First-principles data

r2SCAN meta-GGA run on Y2Mg2Ru (space group I4/mmm) finished: volume = 23.9 Å³/atom
r2SCAN meta-GGA run on Zn2Ga2O5 (space group P6_3/mmc) finished: volume = 10.9 Å³/atom
HSE06+D3 run on K3Al2SbTe3 (space group C2) finished: volume = 33.3 Å³/atom
r2SCAN-L run on Mg4Ta6Mo6Ag2C9 (space group C2/m) finished: volume = 13.7 Å³/atom
r2SCAN meta-GGA run on Sc2Te2Se (space group P6_3/mmc) finished: volume = 28.6 Å³/atom
r2SCAN meta-GGA run on CsIr2O4 (space group P2_1/m) finished: volume = 16.7 Å³/atom
r2SCAN meta-GGA run on Co2V2O7 (cobalt(II) pyrovanadate) (space group P-1) finished: volume = 11.8 Å³/atom; vs measured: Co2V2O7 (P21/c): volume 11.71 Å³/atom (diffraction)
r2SCAN meta-GGA run on Mn12CP23 (space group P1) finished: volume = 13.5 Å³/atom